Simulation summary

crystal	symmetry	case	method	remark	result	expt.
WCuSe2	No. 186	-	v2-sregTM	-	density of states within about 0.2 eV of the Fermi level 0.417 states/eV per atom	-
Ba2MnTeO6	No. 225	+1.5% biaxial strain parallel to (001)	HSE06 hybrid DFT	not the ground state; without LO-TO splitting	top optical phonon 709 cm-1	-
SrCaAl4O8	No. 6	-	DFT (PBEsol)	-	shear modulus (Hill average) 87.67 GPa; Young's modulus (Hill average) 221.5 GPa; highest zone-centre vibration of the computed cell 710.0 cm⁻¹; energy of mixing from CaAl2O4 and SrAl2O4 in the P21/m structure 7.306 meV/atom; Poisson's ratio (Hill average) 0.263; longitudinal speed of sound in a polycrystal 8.234 km/s	-
Ag2O3	No. 43	uniaxial [001] strain of +3%, laterally clamped	SevenNet-l3i5+D3(BJ) (machine-learned potential)	-	lowest optical phonon at the zone centre (negative if imaginary) 91.37 cm⁻¹	-
HfIn3N4	No. 221	-	RPA@r²SCAN	-	energy of mixing from HfN and InN in the Fm-3m structure 171.9 meV/atom	-
Cd6Te5Se	No. 8	under biaxial strain of +2.25% in the (010) plane, other dimensions fixed	HSE06 hybrid DFT	-	lowest optical phonon at the zone centre (negative if imaginary) 30.68 cm⁻¹	-
Ga3AlN2P2	P3m1	+1.5% uniaxial strain along [11-20], other dimensions held	r2SCAN meta-GGA	-	density of states within about 0.2 eV of the Fermi level 0.059 states/eV per atom; energy relative to the unstrained cell 1.994 meV/atom; uniaxial stress, positive in tension 2.702 GPa	-
Sr2Zn3CdGe2Si2	No. 5	-	DFT (PBEsol)	-	energy of formation -0.3 eV/atom	-
beta-GaSe	-	pressurized to 1 GPa	r²SCAN+D3(BJ)	-	mean lattice thermal conductivity at 300 K 18.16 W/(m K); lattice thermal conductivity across the c axis at 300 K 25.55 W/(m K); lattice thermal conductivity along the c axis at 300 K 3.400 W/(m K); mean lattice thermal conductivity at 300 K with a single isotope of each element 19.20 W/(m K)	GaSe (P-6m2) at ambient pressure: thermal conductivity = 2 W/(m K) (single crystal, along c, 300 K, read from curves of Guseinov & Rasulov 1966); GaSe (phase not stated) at ambient pressure: thermal conductivity = 9 W/(m K) (in the basal plane)
LuGaB2O6	No. 148	-	DFT (PBEsol)	-	hole mass (harmonic mean over directions) 1.780 m_e; shear modulus (Hill average) 82.18 GPa; Young's modulus (Hill average) 213.5 GPa; elastic constant C11 353.7 GPa; elastic constant C12 138.9 GPa	-
Zr3Ag2PdAl3	No. 189	-	HSE06 hybrid DFT	-	density of states within about 0.2 eV of the Fermi level 0.339 states/eV per atom	-
TiTa3Si2	Fmm2	-	HSEsol	-	density of states within about 0.2 eV of the Fermi level 0.448 states/eV per atom; shear modulus (Hill average) 143.4 GPa; Young's modulus (Hill average) 354.1 GPa; Poisson's ratio (Hill average) 0.234; longitudinal speed of sound in a polycrystal 5.986 km/s; transverse speed of sound in a polycrystal 3.526 km/s	-
CuGaO2	No. 12	-	GW (G0W0 from r²SCAN)	-	calculated band gap 2.3 eV	CuGaO2 (Pna21): band gap = 1.47 eV (powder, diffuse reflectance absorption edge)
Sc2PdAg	Fm-3m	-	vdW-DF2	-	volume 20 Å³/atom	-
4Hb-TaS2	P63/mmc	-2.25% biaxial strain in the (11-20) plane	MS-B86bl	-	density of states within about 0.4 eV of the Fermi level 0.496 states/eV per atom	-
TiCoAgCu	No. 216	-	MACE-MPA-0 (machine-learned potential)	-	elastic constant C11 140.0 GPa; elastic constant C12 147.6 GPa; elastic constant C44 28.77 GPa	-